DFT results

We ran DFT-LDA on monoclinic Cu2SnS3 (-2.4% uniaxial strain along [010], other dimensions held) and found that its energy relative to the unstrained cell is 4.762 meV/atom and its uniaxial stress, positive in tension is -3.381 GPa.
When L12 FePd3 (Pm-3m) is calculated with optB88-vdW, the density of states within about 0.2 eV of the Fermi level is 0.877 states/eV per atom, the mean Fermi velocity is 2.770 10⁵ m/s, the spin polarisation near the Fermi level is -52.95 % and the largest spin moment on one atom is 3.349 μB. Experimentally, it has an ordered moment of 3 μB (for Fe, a preliminary value, reduced to 0 K, by neutron diffraction, on an ordered as-cast sample).
When PtPd2NiSi4 (No. 6) is calculated with PET-OMat-S (machine-learned potential), the bulk modulus is 153 GPa.
When WRu4Ir (Amm2) (-3.6% uniaxial strain along [100]) is calculated with PET-OMat-S (machine-learned potential), the energy relative to the unstrained cell is 28.69 meV/atom and the uniaxial stress, positive in tension is -17.86 GPa.
When MoWN2 (P4/mmm) is calculated with WC, the density of states within about 0.2 eV of the Fermi level is 0.766 states/eV per atom and the mean Fermi velocity is 5.198 10⁵ m/s.
When GaP (No. 194) is calculated with DFT-LDA, the volume is 23.1 Å³/atom. Experiment gives GaP (F-43m) a volume of 20.24 Å³/atom (diffraction).
We ran DFT-LDA on cubic SrTiO3 (-4.5% uniaxial strain along [111]) (remark: without LO-TO splitting) and found that its highest zone-center phonon is 601 cm-1. As measured, unstrained SrTiO3 (cubic perovskite, Pm-3m) has a highest zone-centre phonon of 546.1 cm⁻¹ (single crystal, 300 K, FTIR reflectivity).
When ZrTaSiN (No. 160) is calculated with WC, the volume is 14.5 Å³/atom.
We ran r²SCAN on Ga2AlAs3 (No. 119) (+1% biaxial strain in the (001) plane) and found that its calculated smallest direct gap is 1.228 eV.
We ran GGA-PBEsol on HfNbCN (No. 160) and found that its resistivity times mean free path, ρλ (in the basal plane) is 7.705 10⁻¹⁶ Ω m² and its resistivity times mean free path, ρλ (along c) is 13.41 10⁻¹⁶ Ω m².
We ran GGA-PBEsol on ordered Ba0.5Ca0.5ZrO3 (No. 123) (on the lattice of BaSrZr2O6) and found that its calculated band gap is 3.16 eV.
When MgY4ScOs2 (No. 166) (at 4.5 GPa) is calculated with GGA-PBE, the calculated band gap is 0.00 eV.
We ran GGA-PBEsol on ordered W2Ga0.5Al0.5C (No. 187) (+1% uniaxial strain along [0001]) and found that its lattice constant a is 2.990 Å, its lattice constant c is 13.54 Å, its density is 13.56 g/cm³, its mean distance to the nearest neighbour is 2.279 Å, its shortest distance from W to its first shell of neighbours is 2.116 Å and its longest distance from W to its first shell of neighbours is 2.117 Å.
When NaHSeO4 (No. 14) is calculated with r²SCAN, the shortest distance from O to its first shell of neighbours is 1.008 Å and the longest distance from O to its first shell of neighbours is 1.647 Å.
When La2Mn2O3Se2 (No. 139) (spins ferromagnetic) is calculated with GGA-PBE, the density of states within about 0.2 eV of the Fermi level is 0.247 states/eV per atom, the spin polarisation near the Fermi level is 36.56 % and the largest spin moment on one atom is 4.225 μB. In the lab, La2Mn2O3Se2 (I4/mmm) shows an ordered moment of 4.147 μB (for Mn, 6 K, neutron powder diffraction).
When ilmenite-type MnSnO3 (-0.75% biaxial strain in the (0001) plane) is calculated with r²SCAN, the volume is 12.0 Å³/atom. In the lab, unstrained MnSnO3 (R-3) shows a volume of 12.02 Å³/atom (diffraction).